DFT results

Crystal	Space group	Case	Functional	Result	experiment
monoclinic MgCdZn2O4	Pm, No. 6	-	PBEsol	electron effective mass 0.16 electron masses	-
monoclinic W3Ge2Si4	Cm, No. 8	+2.25% (001) biaxial strain	r²SCAN	longest distance from Ge to its first shell of neighbours 2.740 Å; strain normal to the (001) plane -1.000 %	-
hexagonal graphite (C)	-	-1% (0001) biaxial strain	LDA	volume 8.4 Å³ per atom	unstrained C (P63/mmc): volume 8.82 Å³/atom (diffraction)
tetragonal WRh	P4/mmm, No. 123	-	PET-MAD-S 1.6 (machine-learned potential)	shear modulus (Hill average) 118.9 GPa; Young's modulus (Hill average) 312.3 GPa; elastic constant C11 559.5 GPa; elastic constant C12 84.31 GPa; elastic constant C13 204.4 GPa; elastic constant C33 412.4 GPa	-
MgSnO2	Imma	-	HSE06@PBE	calculated band gap 2.36 eV	-
Bi2Te3	-	sheet	HSE06@PBE	electron affinity 4.32 eV	-
hexagonal ScTiInC	P-6m2, No. 187	strained +1.8% in shear between [0001] and [11-20]	PBE	density of states within about 0.2 eV of the Fermi level 0.625 states/eV per atom; energy relative to the unstrained cell 0.937 meV/atom; shear stress 0.989 GPa	-
orthorhombic SeTiO4	Cmmm, No. 65	-	PBEsol	formation energy -1.81 eV per atom	-